formula & space group & system & functional & remark & result & lab value \\
\hline
FrKBr2 & R-3m & - & DFT (PBEsol) & - & static dielectric constant 5.9 & - \\
PdPtZn$_{10}$ & C2/m & - & HSE06 hybrid DFT & - & volume 14.4 Å³/atom & - \\
BaPdO$_{3}$ & P6$_{3}$mc & uniaxial strain ∥ [11-20]: +2.4% & DFT-LDA & - & mean electronic relative permittivity 5.604; long-wavelength refractive index (mean over directions) 2.367 & - \\
Al$_{3}$As$_{2}$Sb & I-4m2 & (110) plane strained biaxially by +0.75% & DFT (PBEsol) & - & lowest optical phonon at the zone centre (negative if imaginary) 68.23 cm⁻¹; mean lattice thermal conductivity at 300 K 33.77 W/(m K); lattice thermal conductivity across the c axis at 300 K 38.32 W/(m K); mean lattice thermal conductivity at 300 K with a single isotope of each element 34.20 W/(m K) & - \\
PtS$_{2}$Cl$_{6}$ & P-1 & - & r2SCAN+D3(BJ) & without LO-TO splitting & highest zone-center phonon 490 cm-1 & - \\
wurtzite boron monophosphide & - & uniaxial strain ∥ [0001]: -1.2% & MACE-MPA-0 (machine-learned potential) & - & volume 11.7 Å³/atom & unstrained BP (F-43m): volume = 11.77 Å³/atom (diffraction) \\
W2VC2Si & Cm & - & SevenNet-l3i5 (machine-learned potential) & - & lowest optical phonon at the zone centre (negative if imaginary) 118.7 cm⁻¹ & - \\
Ga4AlBN6 & R3 & -1% uniaxial strain along [0001] & DFT (PBEsol) & - & calculated smallest direct gap 2.774 eV & - \\
CdZn$_{3}$Se$_{2}$Te$_{2}$ & Cm & (001) plane strained biaxially by +2.4% & Stillinger-Weber (force field) & without LO-TO splitting & highest zone-center phonon 298 cm-1 & - \\
BaRaCaTeO6 & F-43m & - & DFT (PBEsol) & - & lowest optical phonon at the zone centre (negative if imaginary) 55.09 cm⁻¹; mean electronic relative permittivity 4.038; long-wavelength refractive index (mean over directions) 2.009; birefringence (extraordinary less ordinary index) 0.000 & - \\
Ba2HgO2Br2 & C2/m & - & SevenNet-l3i5+D3(BJ) (machine-learned potential) & - & formation energy -2.11 eV/atom & - \\
Lu2AsBi & R-3m & - & revTPSS & - & volume 22.9 Å³/atom & - \\
MoZr$_{2}$N & C2/m & - & r2SCAN+D3(BJ)-ATM & - & volume 16.6 Å³/atom & - \\
TaMoPtNi & Pmmm & - & r2SCAN meta-GGA & - & formation energy -0.33 eV/atom & - \\
ZrIrNiSi$_{2}$ & I-4m2 & - & MS-PBEl & - & density of states within about 0.2 eV of the Fermi level 0.518 states/eV per atom & - \\
Ca$_{2}$AgSi & Fm-3m & - & WC & - & density of states within about 0.2 eV of the Fermi level 0.423 states/eV per atom; mean Fermi velocity 5.404 10⁵ m/s & - \\